Computed values

With HLE17, we obtain for tetragonal Hf₄Ni₄AlGaSb₂ [I-4, #82] a calculated E_gap of 0.3 eV.

Calculations on Mo3WSe12 [R-3] with DFT-HSE06 yield a calculated E_gap of 0.0 eV.

With DFT-HSE06, we obtain for monoclinic Rb₂HfF₄Cl₂ [C2/m, #12] a calculated E_gap of 7.3 eV.

Calculations on Y2TeSeF2 [C2/m] (-0.5% biaxial strain in the (010) plane) with DFT (LDA) yield a calculated E_gap of 0.8 eV.

Calculations on BaAu3B2 [P6/mmm] with DFT-HSE06 yield a calculated E_gap of 0.0 eV.

With OFR2, we obtain for Pt8B3C [P4/mmm] a calculated E_gap of 0.0 eV.

In experiments on unstrained InGaZnO4 (R-3m), the band gap is 3.5 eV (single crystal). Calculations on rhombohedral InGaZnO₄ [R3m, #160] (+1% axial strain in the [0001] direction) with PBEsol0 yield a calculated E_gap of 3.6 eV.

Measurements on unstrained Bi4O7 (P-1) find a band gap of 1.89 eV (optical gap quoted from earlier work). With DFT-r2SCAN, we obtain for triclinic Bi₄O₇ [P-1, #2] (+3% (100) biaxial strain) a calculated E_gap of 1.6 eV.

Calculations on LiAgGa2Te4 [I-4] with DFT (LDA) yield a calculated E_gap of 0.9 eV.

Calculations on monoclinic Ti₃TaAl₄ [C2/m, #12] with r²SCAN+SOC yield a calculated E_gap of 0.0 eV.

With HISS+SOC, we obtain for Ag2In2TeSe3 [C2] a calculated E_gap of 1.3 eV.

With BLYP, we obtain for hexagonal InZrAg [P6₃/mmc, #194] (lattice fixed to that of MgZrAg) a calculated E_gap of 0.0 eV.